## Ba₄Ti₃O₁₀ in Fmm2, #42
G0W0 with spin-orbit coupling results
calculated band gap: 4.2 eV

## Sr₂OTe in P4/nmm, #129
HSEsol results
V/N: 26 Å³ per atom

## Ce₃GeO₈ in I4̄2m, #121
HSE06 results
calculated band gap: 3.4 eV

## La₃Pd₂Sn₃ in Cmcm, #63
r²SCAN results
hyperbolic bandwidth: 0.00 eV
C*: 3
CIELAB lightness: 74
redness (a*): 0.00
b* value: 3
minimum principal-axis plasma energy ħω_p,min: 1.67 eV

## thorium titanate in C2/c, #15
r²SCAN results
V/N: 12 Å³ per atom
experiment: volume = 12.11 Å³/atom (diffraction)

## RaSr₂O₃ in P3̄m1, #164
r²SCAN results
G: 47 GPa
modulus of elasticity: 119 GPa

## (112)-oriented lanthanum diselenide surface in P2₁/c, #14
r²SCAN results
γ_surf: 0.6 J/m²

## BaGe₇P₁₂ in R3̄, #148
r2SCAN+rVV10 results
crystallographic density Dx: 3.93 g/cc
E_compound − E_competing phases: -31 meV atom⁻¹
E_coh per atom: 3.89 eV atom⁻¹

## CaInN in P4/nmm, #129
r2SCAN+rVV10 results
G: 51 GPa
modulus of elasticity: 127 GPa

## RhBO₃ in R3̄c, #167
r²SCAN results
κL along a at room temperature (BTE, r2SCAN): 65.61 W/(m·K)
b-axis lattice thermal conductivity at room temperature from the Boltzmann transport equation with r2SCAN: 65.61 W/(m·K)
κL along c at room temperature (r2SCAN-BTE): 58.21 W/(m·K)
r2SCAN BTE mean free path Λ50 at 50% thermal conductivity accumulation at room temperature: 153.6 nm
average lattice thermal conductivity κL at room temperature without isotope scattering (Boltzmann transport equation, r2SCAN): 63.46 W/(m·K)
four-phonon scattering fraction for heat-carrying modes at room temperature from the Boltzmann transport equation with r2SCAN: 3.0 %

## HgPd₄Te₃ in Imm2, #44
r²SCAN results
incompressibility: 102 GPa

## silicon monotelluride in P3̄m1, #164
r2SCAN+rVV10 results
incompressibility: 33 GPa

## Nb₃Te₂ in I4/mmm, #139
r²SCAN results
square root of the Fermi-surface average of v_F²: 5.65 10⁵ m/s
average in-plane plasma frequency (r2SCAN): 5.06 eV

## kutnahorite (CaMn(CO₃)₂)
PBEsol+DMFT at 600 K with no U on the anions, paramagnetic, at long wavelengths results
long-wavelength refractive index from DMFT: 1.76
experiment: refractive index = 1.741 (single crystal, at 589 nm, in the basal plane)

## ScOsGe in P6̄2m, #189
r2SCAN, with independent particles results
thin-film extinction coefficient (k) at λ = 365 nm: 3.01
365 nm refractive index (RI) of the film: 3.67

## Ba₂Nb₂TeO₁₀ in Pbca, #61
r2SCANh results
high-frequency dielectric constant: 3.66
lowest zone-center optical phonon frequency: 43 cm^-1
maximum zone-center phonon frequency with LO-TO splitting: 905 cm^-1

## barium tritelluride in P4̄2₁m, #113
r²SCAN results
highest hole effective mass in any crystal direction: 1.55 m_e
energy separation to the next band at the valence band maximum: 0.39 eV
minimum VB1–VB2 splitting over states near the VBM: 0.00 eV
splitting between the spin-up and spin-down valence band maxima: 0.00 eV

## In₂GeTe in I4̄2d, #122, temperature: 300
Boltzmann equation in PET-MAD, on a structure that the potential relaxed and DFT didn't results
ratio of coherences' conductivity κC to total lattice thermal conductivity at room temperature (Boltzmann equation, machine-learned force field): 1.65 %
τ_4ph⁻¹/τ_tot⁻¹ for heat-carrying phonons at room temperature (machine-learned potential, Boltzmann equation): 24.2 %
phonon mean free path at which the normalized cumulative κL reaches 0.5 (BTE with an MLFF, T = 300 K): 94.9 nm
lattice thermal conductivity κa at room temperature (Boltzmann transport, ML potential): 4.93 W/(m·K)
κ_lat along the b axis at room temperature from the phonon Boltzmann equation with a machine-learned potential: 4.93 W/(m·K)
κph ∥ c (300 K, BTE, ML potential): 4.42 W/(m·K)

## barium nickel tetrafluoride in Cmc2₁, #36
Boltzmann equation in r2SCAN+U results
remark: without scattering by spins
lattice thermal conductivity anisotropy κ_max/κ_min at room temperature (r2SCAN+U, BTE): 1.56
minimum over directions of the lattice thermal conductivity κl at room temperature from Boltzmann transport using r2SCAN with a Hubbard U correction: 1.13 W/(m·K)
average lattice thermal conductivity at room temperature from the Boltzmann transport equation with r2SCAN+U: 1.50 W/(m·K)
average lattice thermal conductivity at room temperature for a grain size of 20 nm (r2SCAN+U): 0.955 W/(m·K)

## double perovskite Ba₂ZnUO₆
r2SCAN+U results
crystallographic density Dx: 7.55 g/cc
E_compound − E_competing phases: 8 meV atom⁻¹

## Sr3AsP in Pnma
r²SCAN results
G: 25 GPa
modulus of elasticity: 61 GPa

## CuHg₂AlTe₄ in Pmn2₁, #31
AMSET without the carriers' screening of phonons (r2SCAN's bands fitted to HSE06's, with spin-orbit coupling) results
polar optical phonon (POP) fraction of intrinsic hole scattering at 900 K: 95 %
p-type power factor anisotropy at 900 K (AMSET, best-axis peak over worst-axis value at the same doping): 1.2
AMSET best-axis power factor S²σ at optimal hole doping at 900 K: 13.7 μW/(cm K²)
AMSET electrical conductivity at 900 K for a hole concentration of 10¹⁹ cm⁻³: 21 S/cm
hole mobility at p = 10¹⁹ cm⁻³ and 900 K (AMSET): 13 cm²/Vs

## YbSe₂ in P4/nmm, #129
r²SCAN results
magnetic moment per atom: 0.2 μ_B/atom

## Y₃VO₆ in Cmc2₁, #36
r²SCAN results
E_f: -3.5 eV atom⁻¹